DFT results

Calculations on Cs2AgAs in Cmcm with PET-OMAD-S (machine-learned potential) yield a polycrystalline shear modulus in the Voigt-Reuss-Hill approximation of 10.07 GPa, a VRH Young's modulus of 25.67 GPa, a ν_H of 0.275, a longitudinal sound velocity v_l (polycrystalline) of 2.466 km s⁻¹, a polycrystalline shear wave velocity of 1.375 km s⁻¹ and a θ_D from elastic constants of 139.4 K.
Calculations on YAlO3 in R-3 with DFT (LDA) yield an atomic volume of 10.9 Å³ per atom. As measured, YAlO3 (P63/mmc) has a volume of 12.34 Å³/atom (diffraction).
Calculations on LiH2I in Pmmn with PBEsol+D3(BJ) (remark: doubtful) yield a directionally averaged hole effective mass (harmonic mean) of 0.724 m_e.
Calculations on GeBi2Te4 in R-3m (uniaxial strain ∥ [1-100]: +1.5%) with DFT-HSE06 yield a theoretical E_g of 0.97 eV. When unstrained GeBi2Te4 (R-3m) is measured, the band gap is 0.18 eV.
Calculations on Ba2La4SO7 in R3m with DFT-HSE06 yield a length of lattice vector a of 7.548 Å, a lattice parameter c of 18.31 Å, a ρ of 5.372 g cm⁻³, a nearest-neighbor distance averaged over all atoms of 2.477 Å, a shortest bond length from La to its first coordination sphere of 2.413 Å and a maximum first-shell bond length around lanthanum of 2.563 Å.
With MACE-MPA-0 (machine-learned potential), we obtain for ScZrTi2As2 in I4mm a lowest optical phonon frequency at Γ (imaginary shown as negative) of 114.0 cm⁻¹.
With SG4, we obtain for Y3ScO in Pm-3m a ν_H of 0.319.
Calculations on ordered Ga0.8Al0.2Sb in Imm2 with r2SCAN+D3(BJ) yield an atomic volume of 28.5 Å³ per atom.
With DFT-r2SCAN, we obtain for Y2CuAgSn in Amm2 (at a pressure of 2 GPa) a N(E) within ~0.2 eV of E_F of 0.670 states/eV per atom.
Calculations on Zn6S3Se2Te in R3m with DFT-r2SCAN yield a lowest optical phonon frequency at Γ (imaginary shown as negative) of 32.21 cm⁻¹, a mean κ_lat (T = 300 K) of 10.40 W m-1 K-1, a 300 K lattice thermal conductivity (LTC) transverse to the c axis of 11.76 W m-1 K-1, a c-axis phonon thermal conductivity κ_ph at room temperature of 7.691 W m-1 K-1 and a directionally averaged lattice thermal conductivity at room temperature without isotope scattering of 10.80 W m-1 K-1.
Calculations on PbSe2 in I4/mcm with DFT (LDA) yield a lowest optical phonon frequency at Γ (imaginary shown as negative) of -49.72 cm⁻¹.
With PET-OMAD-S (machine-learned potential), we obtain for Pb2ZnSnSe4 in P2/m a lowest optical phonon frequency at Γ (imaginary shown as negative) of -31.33 cm⁻¹.
Calculations on TiRh3 in P63/mmc with DFT-r2SCAN yield a room-temperature resistivity of 18.6 uOhm cm.
With DFT-HSE06, we obtain for ordered Cd0.25Zn0.75Se in Pmm2 a theoretical E_g of 2.00 eV. In the lab, Cd0.25Zn0.75Se (alloy, F-43m) shows a band gap of 2.46 eV (film, 15 K, photoluminescence).
Calculations on hexagonal NbB2 with DFT-r2SCAN yield a lowest optical phonon frequency at Γ (imaginary shown as negative) of 425.2 cm⁻¹.
Calculations on LuTaN2 in P63/mmc with mBEEF yield an atomic volume of 11.5 Å³ per atom.
Calculations on α-PbO2-type GeO2 (+1.8% shear, axes [001] and [010]) with TM yield a strain energy E_s of 1.427 meV per atom and a shear stress of 2.231 GPa.
With DFT-r2SCAN, we obtain for Y2TeSeF2 in C2/m ((010) in-plane biaxial strain of +0.5%) (remark: without LO-TO splitting) a maximum zone-center phonon frequency (no LO-TO splitting) of 431 cm⁻¹.
Calculations on PbGeTe4 in I422 with DFT (LDA) yield an atomic volume of 29.3 Å³ per atom.
With GLLB-SC, we obtain for Zr2CN4 in P-3m1 a theoretical E_g of 3.76 eV.
With DFT-r2SCAN, we obtain for La2InSi in P4/mmm a N(E) within ~0.2 eV of E_F of 0.597 states/eV per atom, a Fermi-surface average of v_F of 4.447 10⁵ m/s, a Drude ħω_p (rms average over x, y and z) of 3.858 eV, a Drude plasma frequency for light polarized in the basal plane of 3.812 eV, a ħω_p,c of 3.949 eV and a (ρλ)_avg over directions of 18.35 10⁻¹⁶ Ω m².
Calculations on Li2AlRhO4 in P2/m with DFT-r2SCAN yield a lowest optical phonon frequency at Γ (imaginary shown as negative) of 165.1 cm⁻¹.
With PET-OMAD-S (machine-learned potential), we obtain for Si in Ia-3 a polycrystalline shear modulus in the Voigt-Reuss-Hill approximation of 38.79 GPa, a VRH Young's modulus of 101.0 GPa, a C11 of 149.2 GPa, a C12 of 52.65 GPa, a C44 of 33.49 GPa and a ν_H of 0.302. In experiments on Si (Fd-3m), the shear modulus is 66.6 GPa (isotropic aggregate from single-crystal data) and the Young's modulus is 169 GPa (single crystal, bulk crystal). In experiments on Si (phase not stated), the Poisson's ratio is 0.22 (single crystal, listed for {111} silicon).
With DFT-r2SCAN, we obtain for ZnCd5Se2Te4 in P3m1 a lowest optical phonon frequency at Γ (imaginary shown as negative) of 19.81 cm⁻¹, a mean κ_lat (T = 300 K) of 3.834 W m-1 K-1, a 300 K lattice thermal conductivity (LTC) transverse to the c axis of 4.193 W m-1 K-1 and a directionally averaged lattice thermal conductivity at room temperature without isotope scattering of 3.889 W m-1 K-1.